Simulation summary

1. Cs3BiCl6 [Fm-3m]: DD-RSH-CAM with spin-orbit coupling computed band gap E_g 5.60 eV
2. As4Cd3InRb2 [Cm, No. 8]: r²SCAN+rVV10 computed band gap E_g 0.00 eV
3. B4IrRu [Pmm2, No. 25]: r²SCAN mean atomic volume 9.2 Å³/atom
4. F3LiSn [P4mm, No. 99]: r²SCAN theoretical density 4.77 g/cc, formation energy with respect to competing phases 48 meV per atom, cohesive energy 4.13 eV atom⁻¹
5. Cu2LaNaSb2 [P-6m2, No. 187]: PBEsol electron-phonon-coupling-weighted log-average phonon energy 10.3 meV, λ × mean-squared phonon energy 39 meV²
6. Co2PaU [P213, No. 198]: r²SCAN Fermi velocity v_F 1.98 10⁵ m/s
7. B3O6Y [P1, No. 1]: HSE06 computed minimum direct energy gap 7.13 eV
8. FePS [P21/c, No. 14]: r²SCAN hole effective mass in the heaviest direction 5.005 mₑ, vertical energy spacing from the valence band edge to the next band below 0.00 eV, electron Fermi surface complexity factor 1.2
9. CsBaBi [Pnma], element: Ba: r²SCAN, harmonic r2SCAN rms vibrational amplitude of Ba per Cartesian direction at 298 K 0.150 Å
10. CaMg5P4 [P-3m1, No. 164]: HSE06 mean atomic volume 20.4 Å³/atom
11. Al2B4Ga5Hf [P-3m1, No. 164], wavelength: 532, thickness: 10: PBEsol chroma 2, solar absorptivity of a planar surface 17 %, daylight transmission through a film of thickness 10 nm 11 %, width of the energy window where the principal components of Re ε differ in sign 0.00 eV
12. HHgO5VZn [Pnma, No. 62]: r²SCAN+rVV10 computed minimum direct energy gap 2.74 eV
13. Br14Pb5Sr3Te [P21/m, No. 11]: HSE06+D3 computed band gap E_g 2.58 eV
14. AgNbS2 [P63mc, No. 186]: HSE06 computed minimum direct energy gap 1.20 eV
15. MgTe [P63/mmc, No. 194]: HSE06 computed band gap E_g 1.33 eV [measured: MgTe (phase not stated): band gap = 3.6 eV]
16. LiCeNF2 [Cmcm]: HSE06 computed band gap E_g 2.60 eV
17. Cl4CuNa2Rb [Cmcm, No. 63]: r²SCAN E_f -1.75 eV atom⁻¹
18. La2O2Pd [I4/mmm, No. 139]: a learned potential, which relaxed it where DFT didn't volume after relaxation with a machine-learning potential only 20.24 Å³/atom, MLIP formation energy of the MLIP-relaxed structure -2.675 eV atom⁻¹, ML-predicted energy above hull at the ML-relaxed geometry 111 meV per atom
19. Ca2ScSbO6 [R3]: r²SCAN mean atomic volume 12.4 Å³/atom
20. BeClY [P-3m1, No. 164]: r²SCAN+rVV10 E_f -1.27 eV atom⁻¹
21. Ca3Co4Ge4 [I-43m, No. 217]: r²SCAN E_f -0.44 eV atom⁻¹
22. BaNb2O6Sr [P4/mmm, No. 123]: r²SCAN ⟨ε_2^inter⟩ (λ = 800–2500 nm) 0.3, ⟨σ_abs⟩/V over the 700–1350 nm band for a small sphere in H₂O 52.8 μm² per μm³, ⟨σ_abs⟩/V over the 400–700 nm band for a small sphere in H₂O 10.5 μm² per μm³
23. BFO3Pb2 [P1, No. 1]: r²SCAN mean atomic volume 15.7 Å³/atom [measured: BFO3Pb2 (P63/m): volume = 15.75 Å³/atom (296 K, diffraction)]
24. K2Se5 [Cmcm, No. 63], compare: mixture: LDA LDA equilibrium volume 26.08 Å³/atom, LDA-calculated formation enthalpy ΔH_f at 0 K -0.616 eV atom⁻¹
25. Cs2V4O11 [Pmm2]: r²SCAN magnetization M 0.00 μB/atom
26. AsMg [F-43m, No. 216]: r²SCAN+rVV10 spectral width of the transparent region above the lowest plasmon frequency 1.31 eV, width of the energy window where the principal components of Re ε differ in sign 0.00 eV, chroma 35, CIE 1976 lightness (L*) 75, colour coordinate a* 3, CIELAB b* 35
27. Be2NiRh [Fm-3m, No. 225]: r²SCAN phonon-limited resistivity at 300 K along the most conductive direction (r2SCAN) 3.81 uOhm cm, r2SCAN electrical resistivity anisotropy ratio (max/min) 1, Ziman resistivity ρ_e-ph at T = 77 K (r²SCAN) 0.39 uOhm cm, phonon-limited temperature coefficient of resistivity α (r2SCAN, 300 K) 0.424 % per K, Drude mean free time of electrons at 300 K from the r2SCAN functional 29.0 fs, unscreened plasma frequency ω_p from the r²SCAN functional 6.65 eV
28. In2(NO2)Cl5 [C2]: rev-vdW-DF2 E_f -0.96 eV atom⁻¹
29. AsCs3O4 [Fmm2, No. 42]: r²SCAN theoretical density 4.69 g/cc, cohesive energy 3.83 eV atom⁻¹
30. NaS2Sb [Pm, No. 6]: optB86b-vdW E_f -0.72 eV atom⁻¹
31. CKNS [Ima2, No. 46]: r²SCAN, of the electrons alone, at long wavelengths optical index n 1.627, birefringence δ 0.222 [measured: CKNS (Pbcm): refractive index = 1.66 (at 589 nm)]
32. CaF2 [P-62m, No. 189]: PET-OMAD, quasi-harmonic to first order (on a structure that the potential relaxed and DFT didn't) α_L (directional avg., 300 K, ML potential) 31.2 ×10⁻⁶ K⁻¹, average Grüneisen parameter at 300 K from a machine-learning potential 2.73, a-axis CTE at 300 K (MLIP) 20.3 ×10⁻⁶ K⁻¹, coefficient of thermal expansion in the b direction at 300 K calculated with a machine learning interatomic potential 20.3 ×10⁻⁶ K⁻¹, thermal expansion coefficient along the c axis at 300 K from a machine-learned potential 52.9 ×10⁻⁶ K⁻¹ [measured: CaF2 (Fm-3m): linear thermal expansion coefficient = 20 10⁻⁶/K (polycrystal, hot-pressed); CaF2 (fluorite, Fm-3m): linear thermal expansion coefficient = 18.85 10⁻⁶/K, linear thermal expansion coefficient = 18.9 10⁻⁶/K; CaF2 (phase not stated): Grüneisen parameter = 1.83 (thermal Grüneisen parameter)]